Y4As3 in I-43d
functional: revTPSS
calculated density: 5.94 g cm⁻³
density of states at the Fermi level: 0.96 per eV per atom

chalcopyrite magnesium germanium arsenide, (110) face
functional: band alignment in G0W0 (on r2SCAN's bands)
quasiparticle ionisation energy (IE) from G_0W_0: 5.84 eV

Y4As3Se in I4/mmm
functional: r2SCAN+rVV10
remark: 100% if the elements aren't told apart
relative area of the most exposed facet family in the Wulff construction: 67 %

cubic Mg3Pt2In in Fd-3m, No. 227
functional: DFT (r2SCAN)
modulus of rigidity (G): 33 GPa
Young's modulus: 89 GPa

Sn2Ge2O7 in C2
functional: a search for surface states (r2SCAN)
calculated surface band gap: 1.94 eV

orthorhombic YPS in Pnma, No. 62, (001) face
functional: DFT (r2SCAN)
r2SCAN molecular adsorption energy of H2: -0.08 eV

ScMo in Pm-3m
functional: a calculation of the electrons' pair interaction (RPA screening on LDA's bands, with Morel-Anderson retardation)
Coulomb pseudopotential μ* for a phonon energy of 25 meV: 0.16

rhombohedral Fe12As5 in R32, No. 155
functional: DFT (r2SCAN)
ΔE for the lowest-energy site swap of two unlike atoms: 0.95 eV

CaZnSi2O6 clinopyroxene
functional: r2SCAN+U, scaled to measurement
r²SCAN+U emission energy E_em of Mn²⁺: 1.83 eV

dmitryivanovite (monocalcium aluminate), interstitial Ni atom (Ni_i)
functional: DFT (r2SCAN)
binding energy of a single interstitial Ni atom: -3.17 eV
relaxation volume Ω_rel of an interstitial nickel atom: 11.1 Å^3
M_tot(host cell + one Ni atom) − M_tot(host cell): 0.00 μB

tetragonal LiSc4Pt3 in I4/mmm, No. 139, (114) face
functional: DFT (r2SCAN)
work function φ: 3.66 eV

triclinic Ag18Bi5PdSe18 in P1, No. 1
functional: r2SCAN+rVV10
bulk modulus B: 39 GPa

trigonal In2TeSe in P-3m1, No. 164
functional: r2SCAN+rVV10
calculated density: 5.55 g cm⁻³
energy relative to competing phases: 19 meV atom⁻¹
cohesive energy per atom: 3.15 eV/atom

cubic Sr4Bi3 in I-43d, No. 220
functional: r2SCAN+rVV10
atomic volume: 36.8 Å³ per atom
measured: volume 36.81 Å³/atom (diffraction)

cubic Ca6MnO8 in Fm-3m, No. 225
functional: DFT (r2SCAN)
atomic volume: 13.7 Å³ per atom

cubic BaSnO3 in Pm-3m
functional: r2SCAN+rVV10
modulus of rigidity (G): 106 GPa
Young's modulus: 261 GPa
measured: shear modulus 99.9 GPa (cubic, ceramic, 298 K, about 95% dense), Young's modulus 244 GPa (powder, ultrasonic pulse-echo)

LaAl4 in I4/mmm
functional: DFT (r2SCAN)
ΔE for the lowest-energy site swap of two unlike atoms: 3.06 eV

Ag2MgSiSe4 in Pc
functional: hybrid DFT (HSE06)
ΔH_f: -0.65 eV/atom

tetragonal Pr2PbO in P4/nmm, No. 129
functional: vdW-DF-cx
calculated density: 8.34 g cm⁻³
energy relative to competing phases: -20 meV atom⁻¹
density of states at the Fermi level: 0.29 per eV per atom

tetragonal Cd2SnSiP4 in I-4, No. 82, (100) face
functional: DFT (r2SCAN)
surface formation energy: 0.90 J/m²

monoclinic Sm2OS2 in P2_1/c, No. 14
functional: hybrid DFT (HSE06)
atomic volume: 20.5 Å³ per atom

monoclinic LaAgTe2 in P2_1/c, No. 14, without spin polarization
functional: r2SCAN+rVV10
ΔH_f: -1.23 eV/atom

cubic Yb3AlO in Pm-3m, No. 221, (100) face
functional: RPBE
energy of nitrogen adsorption with the revised Perdew–Burke–Ernzerhof (RPBE) functional: -1.82 eV

GeMoO4 in C2/m
functional: r2SCAN+U
bulk modulus B: 238 GPa

orthorhombic Ba2CuZn in Amm2, No. 38
functional: DFT (r2SCAN)
magnetic moment: 0.07 Bohr magnetons per atom

CsCl-type ScIr, (100) face
functional: r2SCAN+rVV10
work function φ: 3.72 eV

La2Sn2O7 in Fd-3m, (110) surface
functional: r2SCAN+rVV10
CBM depth below vacuum (semi-local functional): 2.50 eV
semilocal ionisation potential IP = E_vac − E_V: 6.06 eV

tetragonal ThRhSi3 in I4mm, No. 107
functional: DFT (r2SCAN)
calculated band gap: 0.00 eV
measured: band gap 0 eV (tI10, a metal, no gap)

trigonal RbK2ScV2O8 in P-3m1, No. 164
functional: DFT (r2SCAN)
calculated density: 3.35 g cm⁻³
energy relative to competing phases: -13 meV atom⁻¹
cohesive energy per atom: 5.55 eV/atom

monoclinic CsK(ClO4)2 in P2_1/m, No. 11, (110) face
functional: DFT (r2SCAN)
surface formation energy: 0.16 J/m²

monoclinic AgCuZrTe3 in C2/m, No. 12
functional: r2SCAN+rVV10
bulk modulus B: 43 GPa

Hf2Zr8NiSb5 in I422
functional: DFT (r2SCAN)
modulus of rigidity (G): 59 GPa
Young's modulus: 153 GPa